{"formula": "Zr12In2SnBi", "sg": "Fm-3", "xc": "PET-MAD-S 1.6 (machine-learned potential)", "longitudinal sound speed in the polycrystalline material [km/s]": 4.552, "v_t (polycrystal) [km/s]": 2.499, "Debye characteristic temperature from elastic data [K]": 292.8}
{"formula": "B2 CoAl", "sg": "Pm-3m", "xc": "SevenNet-0 (machine-learned potential)", "longitudinal sound speed in the polycrystalline material [km/s]": 6.910, "v_t (polycrystal) [km/s]": 3.495, "Debye characteristic temperature from elastic data [K]": 514.8, "measured": "Debye temperature = 630 K (calorimetric, adiabatic low-temperature calorimetry)"}
{"formula": "Ta", "sg": "Fd-3m, cubic", "xc": "SevenNet-l3i5 (machine-learned potential)", "longitudinal sound speed in the polycrystalline material [km/s]": 4.267, "v_t (polycrystal) [km/s]": 1.899, "Debye characteristic temperature from elastic data [K]": 239.7, "measured": "Ta (Im-3m): longitudinal speed of sound = 4.1 km/s (polycrystal, 293 K), transverse speed of sound = 2.03 km/s, Debye temperature = 250 K (calorimetric, low-temperature limit)"}
{"formula": "NbWCr2", "sg": "Fm-3m, cubic", "xc": "MACE-MPA-0 (machine-learned potential)", "longitudinal sound speed in the polycrystalline material [km/s]": 6.002, "v_t (polycrystal) [km/s]": 2.561, "Debye characteristic temperature from elastic data [K]": 353.9}
{"formula": "MgCd", "sg": "R-3m, rhombohedral", "xc": "LDA", "longitudinal sound speed in the polycrystalline material [km/s]": 4.034, "v_t (polycrystal) [km/s]": 2.005, "Debye characteristic temperature from elastic data [K]": 247.0}
{"formula": "MoRu12", "sg": "Im-3", "xc": "PET-OMat-S (machine-learned potential)", "longitudinal sound speed in the polycrystalline material [km/s]": 5.619, "v_t (polycrystal) [km/s]": 2.502, "Debye characteristic temperature from elastic data [K]": 345.1}
{"formula": "Fe4Ni3Mn", "sg": "Pmmm, orthorhombic", "xc": "PBEsol", "remark": "doubtful", "longitudinal sound speed in the polycrystalline material [km/s]": 6.346, "v_t (polycrystal) [km/s]": 3.623, "Debye characteristic temperature from elastic data [K]": 543.5}
{"formula": "Ti6RhPd", "sg": "Pm-3", "case": "on the lattice of V6RhPd", "xc": "HSE06", "longitudinal sound speed in the polycrystalline material [km/s]": 6.617, "v_t (polycrystal) [km/s]": 2.093, "Debye characteristic temperature from elastic data [K]": 299.5}
{"formula": "LiCu3", "sg": "Pm-3m", "xc": "PBEsol", "longitudinal sound speed in the polycrystalline material [km/s]": 4.871, "v_t (polycrystal) [km/s]": 2.486, "Debye characteristic temperature from elastic data [K]": 368.7}
{"formula": "KTi2F7", "sg": "Cmmm, orthorhombic", "xc": "PBEsol", "longitudinal sound speed in the polycrystalline material [km/s]": 6.522, "v_t (polycrystal) [km/s]": 3.473, "Debye characteristic temperature from elastic data [K]": 491.9}
{"formula": "L12 Au3Cu", "xc": "EAM (force field)", "longitudinal sound speed in the polycrystalline material [km/s]": 3.713, "v_t (polycrystal) [km/s]": 1.303, "Debye characteristic temperature from elastic data [K]": 177.6}
{"formula": "MgNbOsAl", "sg": "F-43m, cubic", "xc": "PET-OMat-S (machine-learned potential)", "longitudinal sound speed in the polycrystalline material [km/s]": 5.538, "v_t (polycrystal) [km/s]": 2.913, "Debye characteristic temperature from elastic data [K]": 386.3}
{"formula": "IrIn2", "sg": "Fm-3m, cubic", "xc": "MACE-MPA-0 (machine-learned potential)", "longitudinal sound speed in the polycrystalline material [km/s]": 3.397, "v_t (polycrystal) [km/s]": 1.409, "Debye characteristic temperature from elastic data [K]": 169.7}
{"formula": "TaCoNiTi", "sg": "F-43m, cubic", "xc": "r²SCAN", "longitudinal sound speed in the polycrystalline material [km/s]": 5.293, "v_t (polycrystal) [km/s]": 2.722, "Debye characteristic temperature from elastic data [K]": 376.2}
{"formula": "Zr2Ru6C", "sg": "Fm-3m", "xc": "PET-MAD-S 1.6 (machine-learned potential)", "longitudinal sound speed in the polycrystalline material [km/s]": 5.471, "v_t (polycrystal) [km/s]": 2.492, "Debye characteristic temperature from elastic data [K]": 345.0}
{"formula": "CuSn2", "sg": "Fm-3m, cubic", "xc": "r²SCAN", "longitudinal sound speed in the polycrystalline material [km/s]": 3.435, "v_t (polycrystal) [km/s]": 1.296, "Debye characteristic temperature from elastic data [K]": 155.9}
{"formula": "cubic ZrAl3", "xc": "SevenNet-l3i5 (machine-learned potential)", "longitudinal sound speed in the polycrystalline material [km/s]": 5.786, "v_t (polycrystal) [km/s]": 2.565, "Debye characteristic temperature from elastic data [K]": 333.1, "measured": "ZrAl3 (I4/mmm): Debye temperature = 577 K (single crystal, 295 K, from elastic constants, ultrasonic velocities)"}
{"formula": "Rh2AuGe", "sg": "Fm-3m", "case": "on the lattice of Rh2CuGe", "xc": "SevenNet-0 (machine-learned potential)", "longitudinal sound speed in the polycrystalline material [km/s]": 5.291, "v_t (polycrystal) [km/s]": 1.521, "Debye characteristic temperature from elastic data [K]": 216.5}
{"formula": "Rh7In", "sg": "Fm-3m", "xc": "PET-OMat-S (machine-learned potential)", "longitudinal sound speed in the polycrystalline material [km/s]": 5.603, "v_t (polycrystal) [km/s]": 3.089, "Debye characteristic temperature from elastic data [K]": 418.4}
{"formula": "MnFePd3Ni3", "sg": "C2/m, monoclinic", "xc": "PBEsol", "longitudinal sound speed in the polycrystalline material [km/s]": 5.688, "v_t (polycrystal) [km/s]": 3.061, "Debye characteristic temperature from elastic data [K]": 437.9}
{"formula": "L12 AgCu3", "sg": "Pm-3m, cubic", "xc": "PET-MAD-S 1.6 (machine-learned potential)", "longitudinal sound speed in the polycrystalline material [km/s]": 4.366, "v_t (polycrystal) [km/s]": 2.173, "Debye characteristic temperature from elastic data [K]": 308.9}
{"formula": "ceria (CeO2)", "sg": "Fm-3m", "xc": "PET-OMat-S (machine-learned potential)", "longitudinal sound speed in the polycrystalline material [km/s]": 6.187, "v_t (polycrystal) [km/s]": 3.181, "Debye characteristic temperature from elastic data [K]": 444.4, "measured": "longitudinal speed of sound = 6.357 km/s (cubic fluorite, ceramic, ultrasonic time of flight in Paris-Edinburgh press), transverse speed of sound = 3.39 km/s (cubic fluorite, ceramic, ultrasonic time of flight in Paris-Edinburgh press), Debye temperature = 455 K (polycrystal, calorimetric, T^3 term of the heat capacity below 10 K)"}
{"formula": "Pd7Al", "sg": "Fm-3m, cubic", "xc": "PET-MAD-S 1.6 (machine-learned potential)", "longitudinal sound speed in the polycrystalline material [km/s]": 4.635, "v_t (polycrystal) [km/s]": 2.096, "Debye characteristic temperature from elastic data [K]": 287.4}
{"formula": "Pt3Ni3Mg2", "sg": "Pmmm, orthorhombic", "xc": "r²SCAN", "longitudinal sound speed in the polycrystalline material [km/s]": 4.742, "v_t (polycrystal) [km/s]": 2.525, "Debye characteristic temperature from elastic data [K]": 351.8}